Simulation summary

Fe13Co2Ir (P4/mmm) | PET-OMat-S (machine-learned potential) | volume: 12 Å³ per atom
ZrBrClI2 (C2) | rev-vdW-DF2 | volume: 35 Å³ per atom
Ta4MoCr (P4/mmm) | PET-OMat-S (machine-learned potential) | volume: 17 Å³ per atom
Sc3PtGa2Al3 (P-62m) | MACE-MPA-0 (machine-learned potential) | volume: 18 Å³ per atom
MgAgCl3 (R-3) | r2SCAN+D4 | volume: 22 Å³ per atom
NaScS2 (R-3m) | HSE06 hybrid DFT | volume: 20 Å³ per atom
Cu4As (I4/m) | N12 | volume: 12 Å³ per atom
Sc2PBi (R3m) | PET-OMAD-S (machine-learned potential) | volume: 22 Å³ per atom
Li4Bi4Se3S (Cm) | r2SCAN meta-GGA | volume: 27 Å³ per atom
Sc8AsP5S2 (Immm) | r2SCAN meta-GGA | volume: 19 Å³ per atom
CuTiGe (Pnma) | DFT (PBEsol) | volume: 14 Å³ per atom
InGaBi2 (I-42d) | PET-MAD-S 1.6 (machine-learned potential) | volume: 35 Å³ per atom
Ta12Sn3Au (Fm-3) | HSE06 hybrid DFT | volume: 18 Å³ per atom
LiC12 (P6/mmm) | r2SCAN+D3(BJ) | volume: 8 Å³ per atom
LaCuIn (P-62m) | DFT (PBEsol) | volume: 23 Å³ per atom
KNaTaNbO6 (Pmmm) | SevenNet-0 (machine-learned potential) | volume: 13 Å³ per atom
Nb5IrRh4 (P4/mmm) | r2SCAN+D3(BJ) | volume: 15 Å³ per atom
TiCo (Pnma) | DFT (PBEsol) | volume: 13 Å³ per atom
Zr3Fe (Cmcm) | EAM (force field) | volume: 19 Å³ per atom; vs expt.: volume 20.09 Å³/atom (diffraction)
CaMgAu2 (P4/mmm) | PET-OMAD-S (machine-learned potential) | volume: 20 Å³ per atom
Cs2KRbTeSe5 (Cm) | HSE06 hybrid DFT | volume: 37 Å³ per atom
MgZr5Zn4 (P4/mmm) | r2SCAN meta-GGA | volume: 19 Å³ per atom
BaSr3S4 (P4/mmm) | r2SCAN+D3(BJ) | volume: 29 Å³ per atom
Y8TeSeS8 (P-1) | MACE-MPA-0 (machine-learned potential) | volume: 25 Å³ per atom
Y2Ir6B (Fm-3m) | DFT (PBEsol) | volume: 15 Å³ per atom
Y3Ru4Bi (C2/m) | MS-B86bl | volume: 19 Å³ per atom
Ga7Al3 (C2/m) | r2SCAN meta-GGA | volume: 17 Å³ per atom
Ag6NbSbSe6Te2 (R3m) | HSE06 hybrid DFT | volume: 35 Å³ per atom
Sr4TiRuO8 (Cmmm) | SevenNet-l3i5 (machine-learned potential) | volume: 14 Å³ per atom
HfNbVMoO6 (R3) | r2SCAN meta-GGA | volume: 12 Å³ per atom
CrFe2Al (P4/mmm) | DFT (PBEsol) | volume: 11 Å³ per atom
CuRu4Ni3 (P2/m) | r2SCAN+rVV10 | volume: 12 Å³ per atom